Calculated properties

[PBEsol] Nb2O5 (niobia) [Pbam], uniaxial ε_[010] = +1%, ε⊥ = 0: static dielectric constant = 19.2 [experimental value: unstrained Nb2O5 (amorphous): static permittivity = 41.4 (ac value)]
[PBE] Sr2NbInO6 [Fm-3m]: lattice constant a = 8.250 Å, density = 5.666 g/cm³, mean distance to the nearest neighbour = 2.186 Å, shortest distance from O to its first shell of neighbours = 1.983 Å, longest distance from O to its first shell of neighbours = 2.142 Å
[GFN1-xTB (tight binding)] NbWMo2S8 [P3m1], (0001) plane strained biaxially by +2%: volume = 17.7 Å³/atom
[LDA] CdI2-type zirconium diselenide: volume = 23.8 Å³/atom
[PET-OMAD-S (machine-learned potential)] CdPbTe2 [P3m1]: formation energy = -0.22 eV/atom
[PBE] Mg3ZnO4 [P21/m]: volume = 9.7 Å³/atom
[PBE] ordered PbHf0.5Ti0.5O3 [P4mm], (001) plane strained biaxially by +1.6%: theoretical smallest direct gap = 1.939 eV
[PBE+D3(BJ)] Ta4RuS8 [P-3m1]: density of states within about 0.4 eV of the Fermi level = 0.492 states/eV per atom
[r2SCAN] MoVP2I2 [P-6m2]: density of states within about 0.2 eV of the Fermi level = 0.417 states/eV per atom, spin polarisation near the Fermi level = 97.34 %, largest spin moment on one atom = 1.678 μB
[PBEsol] CaHI (calcium hydride iodide), ultrathin sheet, using the CaHBr cell parameters: theoretical band gap = 3.30 eV
[TASK] Ge2SSe [Pmn21], -1.2% biaxial strain in the (010) plane: electron effective mass = 0.29 m_e
[PBEsol] ordered Hf0.5Zr0.5N [P4/mmm]: elastic Debye temperature = 578.4 K
[AM05+U] EuBi3 [P4/mmm], +1.5% (001) biaxial strain, out-of-plane dimension fixed: density of states within about 0.4 eV of the Fermi level = 0.544 states/eV per atom, largest spin moment on one atom = 6.769 μB
[optB86b-vdW] CoNiGeSi [Pmm2], (100) plane strained biaxially by -2% (remark: doubtful: it relaxed to a cell whose proportions differ from the given one's by over 8%): density of states within about 0.2 eV of the Fermi level = 0.572 states/eV per atom, mean Fermi velocity = 3.043 10⁵ m/s, energy relative to the unstrained cell = 5.140 meV/atom, mean in-plane stress, positive in tension = -3.351 GPa
[optB88-vdW] bcc niobium metal, (001) plane strained biaxially by -1%: density of states within about 0.2 eV of the Fermi level = 1.558 states/eV per atom, mean Fermi velocity = 5.487 10⁵ m/s, energy relative to the unstrained cell = 2.205 meV/atom, mean in-plane stress, positive in tension = -2.196 GPa
[LDA] Mg2Co3Ni3C2 [P-4m2]: density of states within about 0.2 eV of the Fermi level = 0.609 states/eV per atom
[bond-order (force field)] zincblende cadmium selenide, [001] axis strained uniaxially by -1.5%: volume = 27.5 Å³/atom [experimental value: unstrained CdSe (P63mc): volume = 28.05 Å³/atom (diffraction)]
[PBE] HgTe (mercuric telluride) [P3221], (0001) plane strained biaxially by -2% (remark: without LO-TO splitting): highest zone-center phonon = 165 cm-1 [experimental value: HgTe (zinc blende, F-43m): highest zone-centre phonon = 116 cm⁻¹ (film, 1.5 K, resonant Raman scattering)]
[PBEsol] SnS2 (tin(IV) sulfide), ultrathin sheet, +3% in-plane biaxial strain (remark: without LO-TO splitting): highest zone-center phonon = 338 cm-1
[PBE] GaAlSb2 [P-4m2]: elastic constant C33 = 74.45 GPa, elastic constant C44 = 36.21 GPa, Poisson's ratio (Hill average) = 0.245, Vickers hardness (empirical estimate) = 4.378 GPa, longitudinal speed of sound in a polycrystal = 4.279 km/s, transverse speed of sound in a polycrystal = 2.488 km/s [experimental value: Al0.5Ga0.5Sb (alloy, F-43m): Knoop hardness = 335 kgf/mm² (polycrystal)]
[PBE] In6Al2N7P [Cm]: lattice constant a = 24.11 Å, lattice constant b = 3.518 Å, lattice constant c = 6.131 Å, density = 5.757 g/cm³, mean distance to the nearest neighbour = 2.096 Å, β of the conventional cell = 104.7 °
[RPBE] ordered Mg0.5Zn0.5O [R3m], (0001) plane strained biaxially by -1.2%: energy relative to the unstrained cell = 2.826 meV/atom, mean in-plane stress, positive in tension = -2.879 GPa
[r2SCAN+rVV10] InN (indium(III) nitride) [P-6m2]: energy relative to the wurtzite structure = 374.6 meV/atom
[PBE+D3] β-sodium disulfide, (11-20) plane strained biaxially by +3%: theoretical band gap = 1.05 eV
[MS2] ordered W0.5Mo0.5O3, ultrathin sheet (remark: doubtful): ionization potential = 8.12 eV
[PBE] AlScO3 [Pnma]: density = 3.682 g/cm³, mean distance to the nearest neighbour = 1.854 Å, lattice constant a = 5.143 Å, lattice constant b = 8.205 Å, lattice constant c = 5.128 Å, mean distance from the Al site to its 8 nearest neighbours = 2.388 Å [experimental value: density = 4.28 g/cm³ (perovskite), a = 5.232, b = 7.205, c = 4.937 Å (283 K, diffraction, on the paper's own axes)]
[PET-OMat-S (machine-learned potential)] 3C-silicon carbide [F-43m], [001] axis strained uniaxially by +2.4%: energy relative to the unstrained cell = 6.165 meV/atom, uniaxial stress, positive in tension = 7.982 GPa
[PBEsol] WNb3 [P2/m]: mean distance from the Nb site to its 8 nearest neighbours = 2.802 Å
[PBE] GdTlSeTe [R3m]: magnetic moment = 1.75 μB/atom
[PET-OMAD-S (machine-learned potential)] K2PbAs2 [Ibam], using the K2GeAs2 cell parameters (remark: without LO-TO splitting): highest zone-center phonon = 216 cm-1
[PBE] AgCuCoAl [F-43m], external pressure of 10 GPa (remark: doubtful): spin polarisation near the Fermi level = 2.81 %, largest spin moment on one atom = 0.363 μB
[PBEsol] CoPtNi [Imm2]: magnetic moment = 0.94 μB/atom